DFT results

Crystal	Symmetry	Case	Theory	Remark	Result	measured
monoclinic B₄As₃Sb	Cm	-2% biaxial strain in the (001) plane	PBEsol	-	calculated smallest direct gap 1.232 eV	-
Hg2Cd2S3Se	P3m1	-	Stillinger-Weber (force field)	-	shear modulus (Hill average) 29.94 GPa; Young's modulus (Hill average) 77.19 GPa; elastic constant C11 102.9 GPa; elastic constant C12 40.83 GPa; elastic constant C13 38.02 GPa; elastic constant C33 109.0 GPa	-
tetragonal Pd₂Ag₃	P4/mmm	-	PET-OMat-S (machine-learned potential)	-	formation energy -0.03 eV per atom	-
hexagonal La₂O₃	P3̄m1	-0.75% biaxial strain in the (10-10) plane	PET-OMat-S (machine-learned potential)	-	volume 16.5 Å³ per atom	unstrained La2O3 (Ia-3): volume = 18.62 Å³/atom (diffraction)
tetragonal TaVS₅	I4mm	at 3 GPa	PBE	-	density of states within about 0.2 eV of the Fermi level 0.536 states/eV per atom	-
WMoS2Se2	P-3m1	+1% uniaxial strain along [1-100]	PBEsol	doubtful	electron effective mass 0.71 electron masses	-
cubic CsPbCl₃	Pm3̄m	on the lattice of CsPbBr3	r2SCAN	-	calculated smallest direct gap 3.003 eV	-
bcc Co	-	-	PBE	-	volume 11.1 Å³ per atom	Co (Fm-3m): volume = 11.13 Å³/atom (diffraction)
trigonal ZrWGe	P3m1	-	PBE	without LO-TO splitting	highest zone-center phonon 266 cm⁻¹	-
InGaS2	P-6m2	-	HSE06@PBE	-	calculated smallest direct gap 1.774 eV	-
DyNi4P2	P42/mnm	-	PBE	-	lattice constant a 7.074 Å; lattice constant c 3.609 Å	-
SnGe3	P-4m2	-	optB88-vdW	-	density of states within about 0.2 eV of the Fermi level 0.081 states/eV per atom	-